Calculated properties

[PBEsol] AgIrCu (No. 129): volume = 14.0 Å3/atom
[HSE06] La2AgAuIn2Ga4 (No. 5), +0.8% (001) biaxial strain: volume = 22.5 Å3/atom
[r2SCAN] Ag3Cu5 (No. 65): volume = 13.7 Å3/atom
[SOGGA] Mg2CuAlSe4 (No. 121), -1.5% (100) biaxial strain: volume = 23.2 Å3/atom
[PBEsol] GaAlB2Sb4 (No. 25), +3% (001) biaxial strain: volume = 23.8 Å3/atom
[vdW-DF2] BaO (barium monoxide) (No. 194): volume = 26.6 Å3/atom
[r2SCAN] Cd4STe3 (No. 38): volume = 32.6 Å3/atom
[PBEsol] Sc6Ga2N (Fm-3m), +0.5% biaxial strain in the (001) plane: volume = 18.3 Å3/atom
[PBEsol] CaAl2S4 (I422): volume = 21.2 Å3/atom
[HISS+SOC] TaN (tantalum mononitride) (No. 194): volume = 10.5 Å3/atom; vs observed: volume = 9.89 Å³/atom (diffraction)
[PET-MAD-S 1.6 (machine-learned potential)] InPS2Se2 (No. 1): volume = 27.0 Å3/atom
[HSE06] CaIn4BiSb (No. 8) (remark: doubtful: it relaxed to a cell whose proportions differ from the given one's by over 8%): volume = 28.3 Å3/atom
[PBEsol] Lu (lutecium) (No. 194), +1% (11-20) biaxial strain: volume = 27.9 Å3/atom; vs observed: unstrained Lu (P63/mmc): volume = 29.69 Å³/atom (diffraction)
[HSE06] CaInGeH (No. 156): volume = 20.5 Å3/atom
[SevenNet-0 (machine-learned potential)] BaNi2Ga2 (No. 139): volume = 19.3 Å3/atom
[LDA] Ag3AlIn2Te6 (C2): volume = 31.0 Å3/atom
[Tersoff (force field)] hexagonal-diamond Ge (P63/mmc), -1.2% biaxial strain in the (11-20) plane: volume = 22.2 Å3/atom; vs observed: unstrained Ge (Fd-3m): volume = 22.64 Å³/atom (298 K, diffraction)
[LDA] YP2 (No. 191): volume = 17.7 Å3/atom
[PET-OMat-S (machine-learned potential)] BeZnTe2 (No. 156), -1.5% (0001) biaxial strain: volume = 25.5 Å3/atom
[vdW-DF3-opt1] InN (indium(III) nitride): volume = 15.6 Å3/atom; vs observed: volume = 15.39 Å³/atom (diffraction)
[PBEsol] CuAu-I ordered InGaAs2 (P-4m2): volume = 25.4 Å3/atom
[mBEEF] Sr2SnO4 (distrontium stannate) (No. 64), -1% (100) biaxial strain: volume = 14.9 Å3/atom
[r2SCAN+rVV10] Mg2CoSn (P63/mmc), +2% uniaxial strain along [11-20]: volume = 18.1 Å3/atom
[r2SCAN] BaZn3Ga (No. 107): volume = 21.9 Å3/atom
[PET-OMat-S (machine-learned potential)] Cr2Mn3Al (No. 123), P = 5 GPa: volume = 11.2 Å3/atom
[PBEsol] AlN (aluminium nitride) (No. 194): volume = 8.5 Å3/atom; vs observed: AlN (P63mc): volume = 10.43 Å³/atom (diffraction)
[PBEsol] AlSiCN (No. 156): volume = 10.4 Å3/atom
[LDA+U] high-pressure orthorhombic iron tetraphosphide: volume = 13.6 Å3/atom; vs observed: volume = 14.13 Å³/atom (diffraction)
[PET-OMAD-S (machine-learned potential)] BaMg3La2 (P4/mmm), -4.5% uniaxial strain along [110]: volume = 32.3 Å3/atom
[PET-OMAD-S (machine-learned potential)] Cs2ZrBr6 (cesium hexabromozirconate) (No. 164): volume = 34.5 Å3/atom
[LDA] AuAlS2 (No. 166): volume = 18.6 Å3/atom
[vdW-DF2] Hf3Sn2SSe9 (No. 156): volume = 28.6 Å3/atom